Computed values

According to r2SCAN meta-GGA, SrCdYTaO6 (F-43m, #216) has a volume of 14 Å³ per atom.
According to MACE-MPA-0 (machine-learned potential), K2Se5 (C2/m, #12) (under 1 GPa pressure) has a volume of 29 Å³ per atom.
At the BEEF-vdW level, PtBiS (P213) shows a volume of 22 Å³ per atom.
According to CHGNet 0.3.0 (machine-learned potential), Sr4AgCu3 (Pmm2, #25) (uniaxial strain ∥ [100]: +0.5%) has a volume of 30 Å³ per atom.
At the HSE06 hybrid DFT level, Rh7Au (Fm-3m, #225) shows a volume of 14 Å³ per atom.
At the BEEF-vdW level, FeIn2SnO6 (R-3) (no spin) shows a volume of 12 Å³ per atom.
At the PBEsol+U level, spinel-type Li2MoO4 shows a volume of 11 Å³ per atom. In the lab, Li2MoO4 (R-3) shows a volume of 13.49 Å³/atom (150 K, diffraction).
At the r2SCAN meta-GGA level, Au2Cu (Cmmm, #65) shows a volume of 16 Å³ per atom.